First-principles data

According to MACE-MPA-0 (machine-learned potential), rhombohedral ordered LaIn<sub>0.5</sub>Ga<sub>0.5</sub>O<sub>3</sub> (R3) has a polycrystalline shear modulus in the Voigt-Reuss-Hill approximation of 36.48 GPa, an E<sub>VRH</sub> of 99.66 GPa, an elastic modulus C<sub>11</sub> of 196.5 GPa, an elastic modulus C<sub>12</sub> of 116.4 GPa, an elastic modulus C<sub>13</sub> of 84.73 GPa and an elastic modulus C<sub>33</sub> of 164.0 GPa.
At the PET-OMat-S (machine-learned potential) level, wurtzite AlSb shows a polycrystalline shear modulus in the Voigt-Reuss-Hill approximation of 28.14 GPa, an E<sub>VRH</sub> of 70.38 GPa, an elastic modulus C<sub>11</sub> of 87.93 GPa, an elastic modulus C<sub>12</sub> of 31.87 GPa, an elastic modulus C<sub>13</sub> of 21.60 GPa and an elastic modulus C<sub>33</sub> of 97.11 GPa. In the lab, AlSb (F-43m) shows a shear modulus of 32.5 GPa (isotropic average). In the lab, AlSb (zincblende, F-43m) shows a Young's modulus of 79.4 GPa (isotropic polycrystal average).
At the GGA-PBEsol level, tetragonal ordered GeSe<sub>0.5</sub>S<sub>0.5</sub> (P4/mmm) shows a polycrystalline shear modulus in the Voigt-Reuss-Hill approximation of 51.16 GPa, an E<sub>VRH</sub> of 123.2 GPa, an elastic modulus C<sub>11</sub> of 135.2 GPa, an elastic modulus C<sub>12</sub> of 65.39 GPa, an elastic modulus C<sub>13</sub> of 7.24 GPa and an elastic modulus C<sub>33</sub> of 193.1 GPa.
According to GGA-PBEsol, orthorhombic Ca<sub>3</sub>SiSe (Imma) has a polycrystalline shear modulus in the Voigt-Reuss-Hill approximation of 13.03 GPa, an E<sub>VRH</sub> of 34.86 GPa, a ν (Hill average) of 0.338, a speed of sound (longitudinal, polycrystalline) of 4.592 km s⁻¹ and a polycrystalline shear wave velocity of 2.271 km s⁻¹.
At the GFN1-xTB (tight binding) level, lonsdaleite Ge shows a polycrystalline shear modulus in the Voigt-Reuss-Hill approximation of 32.14 GPa, an E<sub>VRH</sub> of 83.62 GPa, an elastic modulus C<sub>11</sub> of 117.1 GPa, an elastic modulus C<sub>12</sub> of 53.46 GPa, an elastic modulus C<sub>13</sub> of 39.81 GPa and an elastic modulus C<sub>33</sub> of 129.3 GPa. When Ge (Fd-3m) is measured, the shear modulus is 54.8 GPa and the Young's modulus is 131.1 GPa (298 K).
According to PET-OMAD-S (machine-learned potential), tetragonal NaAg<sub>2</sub>SbS<sub>4</sub> (I-42m) has a polycrystalline shear modulus in the Voigt-Reuss-Hill approximation of 8.13 GPa, an E<sub>VRH</sub> of 22.81 GPa, an elastic modulus C<sub>11</sub> of 55.65 GPa, an elastic modulus C<sub>12</sub> of 40.90 GPa, an elastic modulus C<sub>13</sub> of 37.78 GPa and an elastic modulus C<sub>33</sub> of 36.73 GPa.
At the r²SCAN+rVV10 level, hexagonal BP (P-6m2) shows a polycrystalline shear modulus in the Voigt-Reuss-Hill approximation of 47.23 GPa, an E<sub>VRH</sub> of 116.1 GPa, an elastic modulus C<sub>11</sub> of 417.4 GPa, an elastic modulus C<sub>12</sub> of 110.8 GPa and an elastic modulus C<sub>13</sub> of -1.15 GPa. As measured, BP (F-43m) has a shear modulus of 157 GPa (polycrystal, derived from nanoindentation modulus and X-ray bulk modulus) and a Young's modulus of 324 GPa.
At the PET-OMAD-S (machine-learned potential) level, monoclinic HfWO<sub>4</sub> (Pc) shows a polycrystalline shear modulus in the Voigt-Reuss-Hill approximation of 88.73 GPa, an E<sub>VRH</sub> of 237.2 GPa, a ν (Hill average) of 0.337, a speed of sound (longitudinal, polycrystalline) of 5.739 km s⁻¹, a polycrystalline shear wave velocity of 2.846 km s⁻¹ and a Debye temperature from elastic wave velocities of 430.6 K.
At the PET-OMAD-S+D3(BJ) (machine-learned potential) level, monoclinic ordered SnSe<sub>0.75</sub>S<sub>1.25</sub> (Cm) shows a polycrystalline shear modulus in the Voigt-Reuss-Hill approximation of 23.69 GPa, an E<sub>VRH</sub> of 59.94 GPa and a ν (Hill average) of 0.265.
According to Stillinger-Weber (force field), monoclinic ordered ZnTe<sub>0.5</sub>S<sub>0.25</sub>Se<sub>0.25</sub> (C2) (C2 order) has a polycrystalline shear modulus in the Voigt-Reuss-Hill approximation of 32.87 GPa, an E<sub>VRH</sub> of 86.99 GPa, a largest normal-mode wavenumber at the simulation cell's Brillouin-zone center of 417.4 cm⁻¹, an E − E(Amm2 ordering) of -1.398 meV atom⁻¹, a ν (Hill average) of 0.324 and a speed of sound (longitudinal, polycrystalline) of 4.908 km s⁻¹.
According to GGA-PBEsol, In4PAs2Sb (P3m1) has a polycrystalline shear modulus in the Voigt-Reuss-Hill approximation of 23.81 GPa, an E<sub>VRH</sub> of 62.17 GPa, an elastic modulus C<sub>11</sub> of 86.35 GPa, an elastic modulus C<sub>12</sub> of 41.00 GPa, an elastic modulus C<sub>13</sub> of 30.14 GPa and an elastic modulus C<sub>33</sub> of 105.0 GPa.
At the SevenNet-l3i5 (machine-learned potential) level, K5AgTe3 (P-62m) shows a polycrystalline shear modulus in the Voigt-Reuss-Hill approximation of 3.48 GPa, an E<sub>VRH</sub> of 8.97 GPa, an elastic modulus C<sub>11</sub> of 17.97 GPa, an elastic modulus C<sub>12</sub> of 10.14 GPa, an elastic modulus C<sub>13</sub> of 0.39 GPa and an elastic modulus C<sub>33</sub> of 11.67 GPa.
According to MACE-MPA-0 (machine-learned potential), monoclinic Sc<sub>2</sub>GeTiO<sub>7</sub> (Cm) has a polycrystalline shear modulus in the Voigt-Reuss-Hill approximation of 51.17 GPa, an E<sub>VRH</sub> of 136.5 GPa, a ν (Hill average) of 0.334, a speed of sound (longitudinal, polycrystalline) of 7.456 km s⁻¹, a polycrystalline shear wave velocity of 3.724 km s⁻¹ and a Debye temperature from elastic wave velocities of 526.5 K.
According to PET-OMat-S (machine-learned potential), trigonal Ta<sub>2</sub>NbGe<sub>3</sub> (P-3m1) has a polycrystalline shear modulus in the Voigt-Reuss-Hill approximation of 41.50 GPa, an E<sub>VRH</sub> of 113.4 GPa, an elastic modulus C<sub>11</sub> of 199.5 GPa, an elastic modulus C<sub>12</sub> of 92.28 GPa, an elastic modulus C<sub>13</sub> of 132.2 GPa and an elastic modulus C<sub>33</sub> of 159.6 GPa.
According to GFN1-xTB (tight binding), monoclinic ordered NiGe<sub>0.25</sub>Si<sub>0.75</sub> (P2<sub>1</sub>) (remark: doubtful: it relaxed to a cell whose proportions differ from the given one's by over 8%) has a polycrystalline shear modulus in the Voigt-Reuss-Hill approximation of 22.92 GPa, an E<sub>VRH</sub> of 63.31 GPa, a ν (Hill average) of 0.381, a speed of sound (longitudinal, polycrystalline) of 4.506 km s⁻¹, a polycrystalline shear wave velocity of 1.973 km s⁻¹ and a Debye temperature from elastic wave velocities of 276.4 K.
At the GGA-PBEsol level, InAl2P3 (P3m1) shows a polycrystalline shear modulus in the Voigt-Reuss-Hill approximation of 40.34 GPa, an E<sub>VRH</sub> of 103.5 GPa, an elastic modulus C<sub>11</sub> of 140.6 GPa, an elastic modulus C<sub>12</sub> of 52.35 GPa and an elastic modulus C<sub>13</sub> of 43.94 GPa.
According to PET-OMat-S (machine-learned potential), trigonal ordered Cd<sub>0.5</sub>Hg<sub>0.5</sub>BeTe<sub>2</sub> (P3m1) has a polycrystalline shear modulus in the Voigt-Reuss-Hill approximation of 18.17 GPa, an E<sub>VRH</sub> of 47.65 GPa, an elastic modulus C<sub>11</sub> of 62.86 GPa, an elastic modulus C<sub>12</sub> of 27.59 GPa, an elastic modulus C<sub>13</sub> of 28.17 GPa and an elastic modulus C<sub>33</sub> of 90.10 GPa.
According to MACE-MPA-0 (machine-learned potential), tetragonal ScSi<sub>2</sub>TaO<sub>8</sub> (I-4) has a polycrystalline shear modulus in the Voigt-Reuss-Hill approximation of 93.48 GPa, an E<sub>VRH</sub> of 244.6 GPa, an elastic modulus C<sub>11</sub> of 424.7 GPa, an elastic modulus C<sub>12</sub> of 171.4 GPa, an elastic modulus C<sub>13</sub> of 128.8 GPa and an elastic modulus C<sub>33</sub> of 268.9 GPa.
According to MACE-MPA-0 (machine-learned potential), cubic ordered Ba<sub>0.5</sub>Sr<sub>0.5</sub>NbO<sub>3</sub> (Fm-3m) has a polycrystalline shear modulus in the Voigt-Reuss-Hill approximation of 72.61 GPa, an E<sub>VRH</sub> of 189.6 GPa, a ν (Hill average) of 0.306, a speed of sound (longitudinal, polycrystalline) of 6.553 km s⁻¹, a polycrystalline shear wave velocity of 3.468 km s⁻¹ and a Debye temperature from elastic wave velocities of 479.6 K.
According to SevenNet-l3i5 (machine-learned potential), orthorhombic CoNiCu (Imm2) has a polycrystalline shear modulus in the Voigt-Reuss-Hill approximation of 85.41 GPa, an E<sub>VRH</sub> of 226.9 GPa, a ν (Hill average) of 0.329, a speed of sound (longitudinal, polycrystalline) of 6.038 km s⁻¹, a polycrystalline shear wave velocity of 3.052 km s⁻¹ and a Debye temperature from elastic wave velocities of 458.9 K.
At the GGA-PBEsol level, antiperovskite Sr<sub>3</sub>SnO (Pm-3m) shows a polycrystalline shear modulus in the Voigt-Reuss-Hill approximation of 38.76 GPa, an E<sub>VRH</sub> of 91.90 GPa, an elastic modulus C<sub>11</sub> of 96.16 GPa, an elastic modulus C<sub>12</sub> of 24.98 GPa, an elastic modulus C<sub>44</sub> of 41.03 GPa and a ν (Hill average) of 0.185.
According to Stillinger-Weber (force field), trigonal ordered Hg<sub>0.25</sub>Cd<sub>0.75</sub>S<sub>0.75</sub>Se<sub>0.25</sub> (P3m1) has a polycrystalline shear modulus in the Voigt-Reuss-Hill approximation of 34.21 GPa, an E<sub>VRH</sub> of 86.06 GPa, an elastic modulus C<sub>11</sub> of 106.8 GPa, an elastic modulus C<sub>12</sub> of 36.31 GPa, an elastic modulus C<sub>13</sub> of 33.48 GPa and an elastic modulus C<sub>33</sub> of 112.8 GPa.
According to PET-OMat-S (machine-learned potential), tetragonal Co<sub>2</sub>NiAg (I4/mmm) has a polycrystalline shear modulus in the Voigt-Reuss-Hill approximation of 51.18 GPa, an E<sub>VRH</sub> of 138.7 GPa, an elastic modulus C<sub>11</sub> of 195.9 GPa, an elastic modulus C<sub>12</sub> of 164.7 GPa, an elastic modulus C<sub>13</sub> of 127.0 GPa and an elastic modulus C<sub>33</sub> of 209.6 GPa.
At the GGA-PBE level, zincblende InSb (F-43m) shows a polycrystalline shear modulus in the Voigt-Reuss-Hill approximation of 19.62 GPa, an E<sub>VRH</sub> of 50.08 GPa, an elastic modulus C<sub>11</sub> of 54.83 GPa, an elastic modulus C<sub>12</sub> of 28.49 GPa, an elastic modulus C<sub>44</sub> of 25.64 GPa and a ν (Hill average) of 0.276. As measured, it has a shear modulus of 23 GPa (isotropic average), a Young's modulus of 61.9 GPa (zincblende, isotropic polycrystal average), a C11 of 67.2 GPa (ZnS type, single crystal, adiabatic), a C12 of 36.7 GPa (single crystal, 298 K, adiabatic), a C44 of 30.2 GPa (cubic ZnS structure) and a Poisson's ratio of 0.298 (isotropic average of measured elastic constants).